Simulation summary

[r2SCAN] Mg4Nb2O9 (P-3c1): volume = 11 Å³ per atom [experiment: volume 10.79 Å³/atom (diffraction)]
[HSE06] double perovskite Ba2ScSbO6, substitutional P on the O site (P_{O}), 1 out of 24 (remark: doubtful: it includes the strain energy of another functional's geometry): substitution energy = 7.9 eV
[HSE06] monoclinic Sr2AgAuO4 (#12), substitutional Ca on the Sr site (Ca_{Sr}), 1 out of 6: theoretical widest gap near the Fermi level = 2.601 eV, theoretical gap between filled and empty levels = 2.601 eV
[rev-vdW-DF2] monoclinic K2TiBr4I2 (001) surface (#12), 12.5 Å thick film (remark: doubtful: it includes the strain energy of another functional's geometry): surface energy = 0.1 J/m²